Calculated properties

formula; symmetry; expt.; theory; volume [Å³/atom]
Nb; Pm-3n; Nb (Im-3m): volume 17.98 Å³/atom (diffraction); GFN1-xTB (tight binding); 20.1